First-principles data

- KTaO3 (Cmmm, orthorhombic): DFT-PBEsol transverse speed of sound in a polycrystal 3.067 km/s, elastic Debye temperature 430.8 K; vs observed: KTaO3 (cubic perovskite, Pm-3m): Debye temperature = 594 K (from elastic constants, low-temperature limit)
- B3AlNP3 (Amm2, orthorhombic): SevenNet-0 (machine-learned potential) lowest optical phonon at the zone centre (negative if imaginary) 130.2 cm⁻¹
- CoNi3Pd4 (R3m, rhombohedral): MACE-MPA-0 (machine-learned potential) energy of formation 0.07 eV/atom
- Al5RhPt2 (P3m1, trigonal): MACE-MPA-0 (machine-learned potential) bulk modulus 115 GPa
- tetradymite-type Bi2SeTe2 (R-3m, rhombohedral): rVV10 bulk modulus 35 GPa; vs observed: Bi2SeTe2 (alloy, R-3m): bulk modulus = 38.3 GPa (synchrotron powder diffraction)
- Au4Mg3 (Immm, orthorhombic): DFT-PBEsol density of states within about 0.2 eV of the Fermi level 0.279 states/eV per atom
- COSe (R3m), at 4 GPa: rev-vdW-DF2 hole mass (harmonic mean over directions) 1.531 m_e
- AuZn2Ag (P4/mmm, tetragonal): DFT-PBEsol elastic constant C13 122.3 GPa, elastic constant C33 132.6 GPa, elastic constant C44 62.59 GPa, Poisson's ratio (Hill average) 0.407
- V5Ge3 (P63/mcm), +1.5% biaxial strain in the (0001) plane: CHGNet 0.3.0 (machine-learned potential) volume 14.3 Å³/atom; vs observed: unstrained V5Ge3 (P63/mcm): volume = 14.23 Å³/atom (diffraction)
- CuScSe2 (P3m1): hybrid DFT (HSE06) calculated band gap 1.54 eV
- Ge7Si2C (R3m, rhombohedral): PET-OMat-S (machine-learned potential) shear modulus (Hill average) 43.12 GPa, Young's modulus (Hill average) 107.4 GPa, elastic constant C11 121.1 GPa, elastic constant C12 49.09 GPa, elastic constant C13 31.32 GPa, elastic constant C33 168.4 GPa
- HgSiSe (P3m1, trigonal), at p = 2 GPa: DFT-PBEsol change in volume -3.912 %
- Cu3AgCd2Si2Te8 (C2): hybrid DFT (HSE06) energy of formation -0.30 eV/atom
- HfO2 (Pa-3, cubic): evGW@r²SCAN calculated band gap 6.06 eV; vs observed: HfO2 (phase not stated): band gap = 5.6 eV (approximate, gate dielectric)
- Pd3Cu3Au2 (Cmmm, orthorhombic), +2% biaxial strain parallel to (001), zero out-of-plane strain: EAM (force field) energy relative to the unstrained cell 11.09 meV/atom, mean in-plane stress, positive in tension 5.971 GPa
- LuSbO4 (I4_1/a, tetragonal): DFT (r2SCAN) volume 12.1 Å³/atom
- C8H4N2Se2 (P2_1/c, monoclinic): DFT (LDA) calculated band gap 2.74 eV
- SiGeO4 (I-4): mBJ median energy of the optical transitions 15.70 eV
- Heusler MnCo2Ge: DFT-PBEsol lattice constant a 5.653 Å, density 9.023 g/cm³, mean distance to the nearest neighbour 2.448 Å, shortest distance from Co to its first shell of neighbours 2.448 Å, longest distance from Co to its first shell of neighbours 2.448 Å; vs observed: a = 5.745 Å (Cu2MnAl type)
- Mg2Nb3O8 (C2/m, monoclinic): PBEsol+DMFT largest lasting moment of a d shell in the paramagnet 0.341 μB, largest instantaneous moment of a d shell 1.442 μB, mass enhancement of the quasiparticles 1.341
- Cr5B3 (I4/mcm, tetragonal), biaxially strained by +0.75% in the (001) plane: r²SCAN+rVV10 density of states within about 0.4 eV of the Fermi level 0.768 states/eV per atom
- YScAu2Cd2 (P4/mmm), +1.5% biaxial strain in the (110) plane: SevenNet-0 (machine-learned potential) energy relative to the unstrained cell 3.492 meV/atom, mean in-plane stress, positive in tension 1.665 GPa
- Nb2IrAl5 (C2/m, monoclinic): PET-OMat-S (machine-learned potential) volume 16.2 Å³/atom
- YIrGe2 (Cmcm), at 3 GPa: PET-OMAD-S (machine-learned potential) volume 18.5 Å³/atom
- Cd2SnS2Te (P3m1, trigonal): PET-MAD-S 1.6 (machine-learned potential) volume 24.1 Å³/atom
- In2Ga3P5 (Cm, monoclinic), -1.2% [010] uniaxial strain: DFT-PBEsol volume 21.9 Å³/atom
- CdZnGeSe4 (I-4, tetragonal), biaxially strained by -4.5% in the (001) plane: hybrid DFT (HSE06) calculated band gap 1.80 eV
- BeSnGe2P4 (I-4): TM (remark: doubtful: it relaxed to a cell whose proportions differ from the given one's by over 8%) volume 19.6 Å³/atom
- VS3 (P-1): optB88-vdW net moment 0.00 μB/atom
- Hg2Zn5S7 (I-4m2): DFT-PBEsol mean electron mass 0.13 m_e
- CO2 (P4_2/mnm, tetragonal), at p = 0.5 GPa: SCAN+rVV10 volume 12.5 Å³/atom; vs observed: CO2 (Pa-3) at ambient pressure: volume = 14.82 Å³/atom (150 K, diffraction)
- MgCo2AsP (Fmm2), I4mm order: DFT-PBEsol volume 13.5 Å³/atom